{"formula": "NbMoN2", "sg": "P-6m2", "xc": "DFT-PBEsol", "volume [Å³/atom]": 10.3}
{"formula": "Ru4Rh3Co", "sg": "Pm", "case": "(001)-plane biaxial strain: +1.6%", "xc": "DFT-PBEsol", "volume [Å³/atom]": 13.4}
{"formula": "CdSn3Te4", "sg": "R-3m", "xc": "DFT-PBEsol", "volume [Å³/atom]": 30.0}
{"formula": "C12H12N2Te2", "sg": "P-1", "case": "ε_[001] = -1.5%, uniaxial", "xc": "r2SCAN+D3(BJ)", "volume [Å³/atom]": 11.2, "experimental value": "unstrained C12H12N2Te2 (P-1): volume = 11.63 Å³/atom (93 K, diffraction)"}
{"formula": "AgNCO", "sg": "Cm", "xc": "rev-vdW-DF2", "volume [Å³/atom]": 14.3}
{"formula": "AgAuZnSiS4", "sg": "I-4", "case": "-1% biaxial strain in the (001) plane", "xc": "DFT-PBEsol", "volume [Å³/atom]": 20.0}
{"formula": "ordered SrSn0.75Si0.25", "sg": "Pmm2", "case": "ε_[001] = -1.5%, uniaxial", "xc": "MACE-MPA-0 (machine-learned potential)", "volume [Å³/atom]": 32.8}
{"formula": "C16H8N2", "sg": "P-1", "case": "at p = 3 GPa", "xc": "HSE06+D3(BJ)", "volume [Å³/atom]": 8.8, "experimental value": "C16H8N2 (P-1) at ambient pressure: volume = 10.40 Å³/atom (293 K, diffraction)"}
{"formula": "AgCuZnGeTe4", "sg": "I-4", "case": "+1% biaxial strain in the (001) plane", "xc": "DFT-PBEsol", "volume [Å³/atom]": 28.2}
{"formula": "La3YLu2O9", "sg": "P3m1", "case": "-3% biaxial strain in the (10-10) plane", "xc": "SevenNet-0 (machine-learned potential)", "volume [Å³/atom]": 14.6}
{"formula": "La2Pd3Au4", "sg": "Fmmm", "case": "(100)-plane biaxial strain: -2%", "xc": "DFT-r2SCAN", "volume [Å³/atom]": 19.6}
{"formula": "Pb2ZnS3", "sg": "I4/mmm", "xc": "MACE-MPA-0 (machine-learned potential)", "volume [Å³/atom]": 26.3}
{"formula": "Ti2PdAuGa4", "sg": "Amm2", "xc": "DFT-PBEsol", "volume [Å³/atom]": 15.9}
{"formula": "Ce2NOCl", "sg": "P21/m", "xc": "DFT-PBEsol", "volume [Å³/atom]": 18.6}
{"formula": "Al2Ga2N3As", "sg": "P3m1", "case": "ε_[0001] = -3.6%, uniaxial", "xc": "OFR2", "volume [Å³/atom]": 13.2}
{"formula": "TiRh", "sg": "P4/mmm", "xc": "DFT-r2SCAN", "volume [Å³/atom]": 14.7, "experimental value": "volume = 14.95 Å³/atom (diffraction)"}